First-principles data

Calculations on ordered Sr0.25Ca0.75Si2 (C222, orthorhombic) (-2.4% uniaxial strain along [010]) with PBE+D3(BJ) yield a near-Fermi-level density of states (DOS, window half-width ≈ 0.4 eV) of 0.293 states/eV per atom. With PBEsol, we obtain for wurtzite GaP (P6_3mc, hexagonal) (+1.6% biaxial strain in the (10-10) plane) a calculated Eg^dir of 1.236 eV. When GaP (wurtzite, P63mc) is measured, the band gap is 2.13 eV (nanostructure, 4 K). Calculations on Bi3SbTe6 (Pm, monoclinic) (+1.5% biaxial strain in the (001) plane) with PBE+D3(BJ) yield a largest Bi–ligand distance in the first coordination shell of 3.257 angstrom and an εzz (z normal to the (001) plane) of -1.680 %. Calculations on SnTiO4 (Cmmm, orthorhombic) (on the lattice of GeSnO4) with PBEsol yield an average nearest-neighbour interatomic distance of 1.944 angstrom and an average of the 6 shortest interatomic distances from the Ti site of 1.944 angstrom. With rigid-ion Morse (force field), we obtain for MgCoO2 (P3m1) (remark: not the ground state) an elastic constant C44 of 39.99 GPa. Calculations on α-quartz SiO2 (P3121) (+2% biaxial strain in the (0001) plane, other dimensions held) with rev-vdW-DF2 yield a calculated Eg^dir of 6.398 eV. In experiments on unstrained SiO2 (P42/mnm), the optical gap is 8.75 eV (single crystal, 290 K, optical absorption threshold). With PBEsol, we obtain for ZnSiO3 (R32, rhombohedral) a calculated Eg^dir of 3.499 eV. With PBE+D3(BJ), we obtain for SiPCl (Ima2, orthorhombic) (remark: without LO-TO splitting) a top zone-centre optical mode of 618 cm^-1. Calculations on Li2BiCoO4 (Cm) with PBE+U yield a magnetic moment per atom of 0.00 μB per atom. With PBEsol, we obtain for ordered Hf0.5Zr0.5O2 (Pmmn, orthorhombic) a calculated energy gap of 4.17 eV. With PBE+U, we obtain for Mn2K2Cs4O5 (C2/m, monoclinic) a magnetic moment per atom of 0.00 μB per atom. With PBE+D3(BJ), we obtain for 2H-WSSe (+3% shear strain between [1-100] and [11-20]) a calculated energy gap of 0.80 eV. In the lab, WSSe (P3m1) shows an optical gap of 1.89 eV (film, 1 layer, 4 K, reflectance contrast and photoluminescence). Calculations on NbRbO3 (P4mm, tetragonal) with PBEsol yield a crystal density of 4.709 g/cc, an average nearest-neighbour interatomic distance of 2.079 angstrom, an a-axis lattice constant of 3.825 angstrom and an average of the 12 shortest interatomic distances from the Rb site of 3.191 angstrom. With PBEsol, we obtain for wurtzite HgTe a crystal density of 7.867 g/cc, an average nearest-neighbour interatomic distance of 2.821 angstrom, an a-axis lattice constant of 4.602 angstrom, a c of 7.553 angstrom and an average of the 4 shortest interatomic distances from the Hg site of 2.823 angstrom. As measured, HgTe (F-43m) has a density of 8.17 g/cm³. Calculations on ordered W0.5Mo0.5N (P-3m1, trigonal) with SevenNet-0 (machine-learned potential) yield an elastic constant C44 of 101.6 GPa. Calculations on YNaF4 (R-3m, rhombohedral) with GW (G0W0@PBE) yield a calculated energy gap of 10.16 eV.